Computed values

formula, symmetry, case, theory, remark, result, expt.
rhombohedral silver chromium disulfide, R3m, under uniaxial strain of -1.5% in the [1-100] direction, DFT (PBEsol), -, volume per atom 17.3 Å³/atom, unstrained AgCrS2 (R3m): volume = 18.11 Å³/atom (diffraction)
hexagonal chromium(III) phosphide, P6_3/mmc, -, PET-OMat-S (machine-learned potential), -, volume per atom 12.3 Å³/atom, CrP (Pnma): volume = 12.47 Å³/atom (diffraction)
tetragonal Co3Ag3Sb2, P4mm, -, PW91, -, N(E) within ~0.2 eV of EF 1.008 states/eV per atom; spin polarization near EF -48.90 %; maximum local spin moment 1.477 μB, -
monoclinic Bi2Sb4Se2Te7, C2/m, "uniaxial [010] strain of +2.4%, laterally clamped", DFT-LDA, -, computed band-gap energy 0.00 eV, -
tetragonal aluminum orthotantalate, P-42_1m, -, DFT (PBE), -, "computed direct gap Eg,dir 3.745 eV", -
trigonal MnPdTe2, P-3m1, under uniaxial strain of -1% in the [0001] direction, DFT-LDA, -, N(E) within ~0.2 eV of EF 0.557 states/eV per atom; spin polarization near EF 7.21 %; maximum local spin moment 3.606 μB, -
hexagonal Ti3Fe3Sn2, P-6m2, lattice parameters set to Mn3Fe3Sn2 values, DFT (PBEsol), -, net magnetic moment μ 0.33 μ_B/atom, -
orthorhombic ZrTaTi2Si4, Pmm2, at 3 GPa, DFT (PBEsol), -, volume per atom 15.0 Å³/atom, -
rocksalt cadmium(II) telluride, Fm-3m, lattice parameters set to HgTe values, DFT (PBE), -, B0 44 GPa, "CdTe (6-coordinate, Fm-3m): bulk modulus = 68.7 GPa (high-pressure phase)"
cubic potassium metaniobate, Pm-3m, -, DFT (PBE), doubtful, electron effective mass m* 0.39 m₀, -
trigonal Sn3V2S2Se8, P3m1, -, DFT-LDA, -, N(E) within ~0.4 eV of EF 0.454 states/eV per atom; spin polarization near EF 60.37 %; maximum local spin moment 1.221 μB, -
triclinic In2Ga3AlAs6, P1, "+2.4% equibiaxial strain in (001), other strain components zero", DFT (PBEsol), doubtful: it relaxed to a cell whose proportions differ from the given one's by over 8%, E(ε) − E(0) 12.78 meV/atom; half-trace of the in-plane stress tensor (compression negative) 3.376 GPa, -
Co3Ni3Cd2N2, Pmmm, "+4.5% uniaxial strain along [100], other dimensions held", PET-OMat-S (machine-learned potential), -, E(ε) − E(0) 19.15 meV/atom; uniaxial stress σ (positive in tension) 11.27 GPa, -
cubic Cr3SbF12, Im-3m, -, PBE+U, -, ΔEf -2.90 eV per atom, -
monoclinic iron(III) oxychloride, P2/c, under uniaxial strain of -1.5% in the [100] direction, HSE03, -, net magnetic moment μ 0.00 μ_B/atom, -
hexagonal NiAgIn, P6_3/mmc, -, PET-OMat-S (machine-learned potential), -, volume per atom 16.9 Å³/atom, -
HfZrTi2S8, C2/m, on the lattice of HfZrSn2S8, DFT (PBEsol), doubtful: the gap is so narrow that the bands may be crossed or inverted, computed band-gap energy 0.06 eV, -
cubic Ti2Ge, Fd-3m, -, DFT (PBEsol), -, ΔEf -0.09 eV per atom, -
orthorhombic Ba3ZrSn2O9, Cmmm, -, DFT (PBE), doubtful, direction-averaged hole mass mh (harmonic mean) 1.129 m₀, -
MgCd4O5, Cm, "+2% uniaxial strain along [010], other dimensions held", PET-OMAD-S+D3(BJ) (machine-learned potential), -, E(ε) − E(0) 2.541 meV/atom; uniaxial stress σ (positive in tension) 2.726 GPa, -
HfFe2, Fd-3m, -, DFT (PBEsol), -, spin polarization near EF -4.52 %; maximum local spin moment 1.719 μB, -
monoclinic Ga3NPAs, Cm, ε_biax = +2% in the (001) plane, DFT (PBEsol), -, d_max from Ga to its first coordination shell 2.460 Å; lattice strain perpendicular to the (001) planes -1.633 %, -
hcp nickel, P6_3/mmc, -, DFT (PBEsol), -, N(E) within ~0.2 eV of EF 1.980 states/eV per atom; spin polarization near EF -83.04 %; shear modulus (VRH average) 86.54 GPa; aggregate Young's modulus Y (VRH) 230.2 GPa; maximum local spin moment 0.631 μB; energy relative to fcc 27.71 meV/atom, "Ni (Fm-3m): shear modulus = 77 GPa, Young's modulus = 210 GPa (approximate), ordered moment = 0.62 μB (for Ni, neutron scattering)"
zinc-blende ZnS, F-43m, -0.8% uniaxial strain along [001], PET-OMAD-S (machine-learned potential), without LO-TO splitting, highest Γ-point phonon frequency 279 cm⁻¹, unstrained ZnS (F-43m): highest zone-centre phonon = 276.9 cm⁻¹ (inelastic neutron scattering at room temperature)
HfO2, Pca21, -1.6% uniaxial strain along [010], DFT (PBEsol), -, static dielectric constant ε0 21.0, "HfO2 (orthorhombic ferroelectric, Pca21): static permittivity = 30 (approximate value, polycrystalline film)"
trigonal InGaPAs, P3m1, -, DFT (PBE), -, volume per atom 25.1 Å³/atom, -
hexagonal BaMnGe3O9, P-6c2, -, r2SCAN meta-GGA, -, maximum local spin moment 2.860 μB, -
BiAlAsSb, R3m, -, MACE-MPA-0 (machine-learned potential), -, lowest zone-centre optic mode frequency (negative when imaginary) 29.28 cm⁻¹, -
rhombohedral ordered In0.5Al0.5Sb, R3m, -, HSE06@PBE, -, "computed direct gap Eg,dir 0.776 eV", -
hexagonal InNbC2, P6_3mc, ε_biax = -1.2% in the (11-20) plane, vdW-DF-C09, doubtful: the gap is so narrow that the bands may be inverted, electron effective mass m* 0.69 m₀, -
B2 NbRu, -, -, AM05+SOC, -, N(E) within ~0.2 eV of EF 1.609 states/eV per atom; mean Fermi velocity ⟨vF⟩ 3.256 10⁵ m/s, -
tetragonal ordered Hf0.75Ti0.25S2, P-4m2, -, vdW-DF-C09, -, direction-averaged hole mass mh (harmonic mean) 0.281 m₀, -